SiO2 in P6222, No. 180, -1.2% uniaxial strain along [0001]; HSE06; computed smallest direct gap: 7.755 eV; energy relative to the unstrained cell: 0.614 meV/atom; uniaxial stress, positive in tension: -1.260 GPa; vs experiment: unstrained SiO2 (P42/mnm): optical gap 8.75 eV (single crystal, 290 K, optical absorption threshold)